Simulation summary

We ran HSE06 hybrid DFT on tetragonal VSiSb (space group No. 129) and found that its calculated band gap is 0.00 eV.

When K3AgO2 (space group Ibam) is calculated with HSE06 hybrid DFT, the calculated band gap is 3.11 eV.

We ran r2SCANh on monoclinic AgInTe₂O₈ (space group No. 12) (+3% biaxial strain in the (001) plane) (remark: doubtful: it relaxed to a cell whose proportions differ from the given one's by over 8%) and found that its calculated band gap is 1.15 eV.

We ran r2SCAN meta-GGA on tetragonal AgCuAl₂S₄ (space group No. 121) and found that its calculated band gap is 1.82 eV.

When tetragonal zinc selenogallate (space group No. 111) is calculated with HSE06 hybrid DFT, the calculated band gap is 2.15 eV. Experiment gives ZnGa2Se4 (phase not stated) a band gap of 2.2 eV (298 K, approximate).

When trigonal LaAl₂Si₂ (space group No. 164) (+3% biaxial strain in the (0001) plane) is calculated with PBEsol+SOC, the calculated band gap is 0.00 eV.

When monoclinic SrTa₂S₅O (space group No. 8) (-1% uniaxial strain along [001]) is calculated with r2SCAN50, the calculated band gap is 4.49 eV.

We ran M06-SX on tetragonal CaYSe₂ (space group No. 123) and found that its calculated band gap is 0.00 eV.

We ran r2SCAN meta-GGA on hexagonal calcium monotelluride (space group No. 194) (+1% uniaxial strain along [1-100]) and found that its calculated band gap is 2.04 eV. In experiments on unstrained CaTe (Fm-3m), the optical gap is 4.1 eV.

We ran WC on hexagonal CaY₃ (space group No. 187) and found that its calculated band gap is 0.00 eV.

We ran r2SCAN meta-GGA on cubic zirconium(IV) telluride (space group No. 227) and found that its calculated band gap is 0.00 eV.

When tetragonal zirconium orthogermanate (space group No. 88) is calculated with B1WC, the calculated band gap is 5.57 eV.

When rhombohedral Lu₂RuNi₃ (space group No. 166) is calculated with PBEsol+DMFT, the calculated band gap is 0.00 eV.

When rhombohedral LiSc₂TaO₆ (space group No. 146) (+1.5% biaxial strain in the (0001) plane) is calculated with QSGW, the calculated band gap is 7.56 eV.

We ran GW (G0W0@PBE) on muriate of potash and found that its calculated band gap is 8.23 eV. Measurements on KCl (Fm-3m) find a band gap of 8.4 eV (direct).

We ran evGW0@r2SCAN on tetragonal Zn₂GeSiN₄ (space group No. 121) (-2% uniaxial strain along [001]) and found that its calculated band gap is 3.65 eV.

We ran r2SCAN0 on triclinic ScAsSSe₃ (space group No. 1) and found that its calculated band gap is 2.41 eV.

We ran HSE06 hybrid DFT on cubic TiV₂ (space group No. 227) and found that its calculated band gap is 0.00 eV.

When TaVGe2Si2 (space group Amm2) is calculated with HSE06 hybrid DFT, the calculated band gap is 0.00 eV.

When hexagonal AsSeCl (space group No. 186) is calculated with HSE06+D3(BJ), the calculated band gap is 1.67 eV.

When tetragonal Ta₃Nb₂Zn (space group No. 123) is calculated with HSE06 hybrid DFT, the calculated band gap is 0.00 eV.

When tetragonal aluminium monoxycarbide (space group No. 122) is calculated with DFT (PBEsol), the calculated band gap is 1.76 eV.

When tetragonal argentous fluoride (space group No. 139) is calculated with HSE06 hybrid DFT (remark: doubtful), the calculated band gap is 1.00 eV. Experiment gives AgF (Fm-3m) a band gap of 2.8 eV.

When hexagonal RbY₂TlS₄ (space group No. 187) is calculated with DD-r2SCANH, the calculated band gap is 3.30 eV.